Simulation summary

Compound, Space group, System, Functional, V/N [Å³ per atom], experimental value
ferberite (FeWO4), -, uniaxial strain ∥ [001]: +1%, PBEsol, 11, unstrained FeWO4 (P2/c): volume = 11.13 Å³/atom (diffraction)
CaCu5-type SrCu5, P6/mmm, -, PET-OMAD-S (machine-learned potential), 15, volume = 16.21 Å³/atom (diffraction)
barium cadmium aluminum silicide BaCdAlSi2, P3m1, -, PBE, 26, -
Ga3NAs2, P3m1, uniaxial strain ∥ [0001]: -0.5%, MACE-MPA-0 (machine-learned potential), 20, -